Computed values

formula  space group  case  method  remark  result  measured
Rh2Mg2Sr  P4/mbm  neutral strontium-site vacancy, 30-atom cell  r2SCAN  -  electronic density of states near the Fermi level (within about 0.4 eV) 0.661 states/eV per atom  -
ordered PdSe0.5Te1.5  P21  -  rVV10  -  formation energy per atom -0.24 eV per atom  -
InSbSeTe2  -  neutral Te vacancy (next to 3 In) in a sheet, 35-atom cell, from the pure elements  PBEsol  doubtful: the k-mesh, or the interpolation on it, may be too coarse  E_f 0.88 eV  -
RuPdGa2  Fm-3m  neutral Pd-on-Ga antisite, 32-atom cell, from the pure elements  LDA  doubtful: it includes the strain energy of another functional's geometry  E_f 0.61 eV  -
In3Cu3Ni4  P-3m1  substitutional zinc on the copper site (6-fold site), 1 in 9  r2SCAN  -  electronic density of states near the Fermi level (within about 0.4 eV) 0.549 states/eV per atom  -
SnAg5Au6  -  (010) film, about 9 Å thick ({11-20} on the underlying hexagonal axes), with Li for the outermost Ag  HSE12  -  work function φ 3.63 eV  -
SnHgLi2S3Te  Cm  -  PBEsol  -  bulk modulus 36 GPa  -
ordered Ba0.75Ca0.25  P-6m2  -  r2SCAN  -  atomic volume 59.2 Å³ per atom  -
Ru4Ca3Ge4  I-43m  neutral germanium-on-calcium antisite, 44-atom cell  N12  -  electronic density of states near the Fermi level (within about 0.4 eV) 0.548 states/eV per atom  -
Ta3N5  Cmcm  substitutional tin on the tantalum site (site 2 of 2), 1 in 18  PBEsol  -  substitution energy E_sub 5.58 eV  -
In3ScGa2N6  P1  -  HSE06  -  average distance from Sc to its 4 nearest neighbors 2.094 Å  -
ZrMgLi2S4  P2/m  -  DD-r2SCANH  -  calculated band gap 2.01 eV  -
CrAgO3F  C2/m  -  r2SCAN+rVV10  doubtful  electron effective mass m* 2.64 m_e  -
Mn2Fe3Ni2  C2/m  -  PET-OMat-S (machine-learned potential)  not the ground state  Voigt–Reuss–Hill shear modulus 68.54 GPa; aggregate Young's modulus Y (VRH) 159.8 GPa; Poisson's ratio ν_H in the Hill approximation 0.166; polycrystalline longitudinal elastic wave velocity v_l 4.518 km/s; v_t (polycrystal) 2.859 km/s; elastic Debye temperature θ_D 418.9 K  -
ordered Ta0.5Nb0.5Sn2  I422  -  r2SCAN  -  bulk modulus 107 GPa  -
TiTe2  P63mc  sheet, 4 layers  HSE12s+SOC  -  calculated band gap 0.00 eV  bulk TiTe2 (P-3m1): band gap 0 eV (metallic, no gap)
GaLa3O  R-3m  substitutional sulfur on the oxygen site, 1 in 7  LDA  -  electronic density of states near the Fermi level (within about 0.4 eV) 0.631 states/eV per atom  -
ordered HfS0.25Se1.5Te0.25  P3m1  substitutional arsenic on the selenium site (site 6 of 6), 1 in 24  rVV10  -  substitution energy E_sub 1.78 eV  -
Cd5STe4  Cm  -  HSE06@PBE  -  calculated widest gap in the density of states around E_F 0.954 eV; calculated E_LUMO − E_HOMO 0.954 eV  -
RhIrTi2  Cmcm  (001) surface plane, 6.4 Å film  r2SCAN  -  electronic density of states near the Fermi level (within about 0.2 eV) 0.906 states/eV per atom  -
Al4PtFe3  P4/mmm  -  PBEsol  -  lattice constant a 4.083 Å; c 5.799 Å  -
Cu3Ni4Co  P2/m  -  HSE06  -  electronic density of states near the Fermi level (within about 0.4 eV) 0.261 states/eV per atom; spin polarization near E_F -21.82 %; maximum local spin moment 2.116 μB  -
Al6CuLi3Ni2Y6  P-6  -  PET-OMat-S (machine-learned potential)  -  atomic volume 19.8 Å³ per atom  -
Sn2Zn2Ba3  C2/m  -  HSEsol  -  electronic density of states near the Fermi level (within about 0.4 eV) 0.468 states/eV per atom  -
NiMg2O4  Cmmm  -  HSE06  doubtful: it includes the strain energy of another functional's geometry  formation energy per atom -2.01 eV per atom  -
PtFeZr2Sb2  I-42d  -  PBEsol  doubtful  electron effective mass m* 1.86 m_e  -
CuPdSc2  P4/mmm  neutral scandium-on-copper antisite, 32-atom cell  BEEF-vdW  -  electronic density of states near the Fermi level (within about 0.4 eV) 0.906 states/eV per atom  -
WZnO4  P21/c  (001) surface plane, 10.3 Å film  vdW-DF3-opt1  -  valence band maximum below the vacuum level 7.45 eV  -
TiTaCu2Ge4  P4mm  neutral Ge vacancy (next to 4 Ge, 2 Ta and 2 Ti), 32-atom cell, from the pure elements  LDA  doubtful: it includes the strain energy of another functional's geometry  E_f 1.53 eV  -
HfTaCN  P3m1  O substituting for C, 1 in 9  mTASK  -  electronic density of states near the Fermi level (within about 0.4 eV) 0.227 states/eV per atom  -
Y2Cu2Ga  Immm  -  HSE06  -  calculated band gap 0.00 eV  -
Ni2Pd2Pt6CoMn  Pm  -  r2SCAN  -  atomic volume 14.2 Å³ per atom  -